DFT results

Experimentally, BaO (NaCl type, Fm-3m) has a smallest direct gap of 3.98 eV (single crystal, 2 K, direct gap at X point). barium monoxide in No. 129 was studied in HSE06 hybrid DFT, where its calculated lowest direct bandgap equals 4.781 eV. Within DFT (PBE), tetragonal zirconium oxide sulfide is found to have a calculated lowest direct bandgap of 0.790 eV. Experiment gives TiO2 (anatase, I41/amd) a smallest direct gap of 3.5 eV. TiO2 in P63/mmc was studied in DFT (PBE), where its calculated lowest direct bandgap equals 3.245 eV. Measurements on LaCuOS (P4/nmm) find a band gap of 3.1 eV (298 K). Within DFT-LDA, lanthanum copper oxysulfide in No. 129 is found to have a calculated lowest direct bandgap of 1.614 eV. Within r2SCAN meta-GGA, Al1 O6 Pb2 Ta1 in No. 25 is found to have a calculated lowest direct bandgap of 2.062 eV. Experimentally, unstrained Si3N4 (cubic spinel, Fd-3m) has a band gap of 4.8 eV (powder, soft X-ray absorption and emission spectroscopy). beta-trisilicon tetranitride in No. 176 (ε_biax = -2.4% in the (0001) plane) was studied in revPBE+D3(BJ), where its calculated lowest direct bandgap equals 4.243 eV. PdSeO4 in C2/c (+3.6% shear strain between [100] and [010]) was studied in DFT (PBEsol), where its calculated lowest direct bandgap equals 1.401 eV. Mg1 S4 Se1 Zn4 in No. 160 (ε_biax = +1.5% in the (10-10) plane) was studied in PBEsol+D3, where its calculated lowest direct bandgap equals 1.663 eV. Experiment gives unstrained Hf2 S1 Se3 (alloy, P-3m1) a band gap of 1.35 eV (300 K, optical absorption edge). Hf2 S1 Se3 in No. 156 (ε_biax = +2% in the (0001) plane) was studied in GW (G₀W₀@LDA), where its calculated lowest direct bandgap equals 1.946 eV. Ti2SiGeO8 in Immm was studied in r2SCAN meta-GGA, where its calculated lowest direct bandgap equals 1.621 eV. Within DFT (PBEsol), half-Heusler ZrPtGe in F-43m (on the lattice of TiPtGe) is found to have a calculated lowest direct bandgap of 1.930 eV. Within HSE06@PBE, α-LiMgP (uniaxial strain ε = +0.5% along [110]) is found to have a calculated lowest direct bandgap of 3.319 eV. S3 Se1 Sn2 in No. 8 (+2.4% biaxial (100) strain at constant perpendicular cell length) was studied in BLYP+D3(BJ), where its calculated lowest direct bandgap equals 0.926 eV. When InAs (F-43m) is measured, the band gap is 0.36 eV (cubic, 300 K). zinc-blende indium(III) arsenide in No. 216 was studied in HSE06 hybrid DFT, where its calculated lowest direct bandgap equals 0.437 eV. Within DFT (PBE), Cd2 Mg1 O6 Zn3 in No. 21 (ε_biax = +0.5% in the (010) plane) is found to have a calculated lowest direct bandgap of 0.552 eV. Within HSEsol, In1 N2 Sc1 in No. 156 is found to have a calculated lowest direct bandgap of 2.450 eV. Within GW (G₀W₀@PBE), CuAu-ordered AlInAs2 in No. 115 (uniaxial strain ε = -0.8% along [110]) is found to have a calculated lowest direct bandgap of 1.173 eV. Measurements on unstrained Lu2Si2O7 (C2/m) find an optical gap of 7.15 eV (10 K, exciton peak in synchrotron VUV luminescence excitation). Within DFT (PBEsol), lutetium disilicate in No. 12 (uniaxial strain ε = -1.2% along [100]) is found to have a calculated lowest direct bandgap of 4.658 eV. When PbS0.5Se0.5 (alloy, Fm-3m) is measured, the band gap is 0.33 eV (300 K). Within r2SCAN meta-GGA, Pb2 S1 Se1 in No. 166 is found to have a calculated lowest direct bandgap of 0.748 eV. O8 Ti3 Zr1 in No. 6 (in the Ti3GeO8 lattice) was studied in r2SCAN meta-GGA, where its calculated lowest direct bandgap equals 3.827 eV. Within HSE06@PBE, a sheet of W3S4Se2 (+2.4% biaxial strain in its plane) is found to have a calculated lowest direct bandgap of 1.964 eV. Ba2TiSnO6 in P4/mmm (+2% uniaxial strain along [100]) was studied in DFT-LDA, where its calculated lowest direct bandgap equals 2.748 eV. Within HSE06@PBE, Al3 In1 O6 in No. 146 (+2.4% biaxial (0001) strain at constant perpendicular cell length) is found to have a calculated lowest direct bandgap of 5.054 eV. Ge1 Hf3 O8 in No. 115 (P = 12 GPa) was studied in DFT (PBE), where its calculated lowest direct bandgap equals 1.313 eV. Within PBE0@PBE, Ag1 F3 In2 in No. 164 is found to have a calculated lowest direct bandgap of 2.630 eV. Al1 N8 Sc7 in No. 12 (uniaxial strain ε = +1.2% along [100]) was studied in DFT (PBEsol) (remark: doubtful: the gap is so narrow that the bands may be crossed or inverted), where its calculated lowest direct bandgap equals 0.808 eV. In the lab, ZnS (P63mc) shows a band gap of 3.85 eV (4H). 4H-zinc(II) sulfide in No. 186 (P63mc starting geometry) was studied in DFT (PBEsol), where its calculated lowest direct bandgap equals 2.121 eV. Experimentally, CuGaO2 (Pna21) has a band gap of 1.47 eV (powder, diffuse reflectance absorption edge). Within GLLB-SC, 2H-CuGaO2 in P63/mmc is found to have a calculated lowest direct bandgap of 2.972 eV. tristrontium tellurate in No. 148 was studied in HSE06 hybrid DFT, where its calculated lowest direct bandgap equals 5.519 eV. Measurements on unstrained CdCl2 (R-3m) find a band gap of 6.4 eV (single crystal, near-normal-incidence reflectance). Within revPBE+D3(BJ), cadmium(II) chloride in No. 166 (ε_biax = +3% in the (0001) plane) is found to have a calculated lowest direct bandgap of 3.297 eV. Within GW (G₀W₀@PBEsol), HfSSe in P3m1 is found to have a calculated lowest direct bandgap of 2.375 eV. Cl1 Lu1 O3 Ti1 in No. 12 (ε_biax = -0.8% in the (010) plane) was studied in DFT (PBE), where its calculated lowest direct bandgap equals 3.130 eV.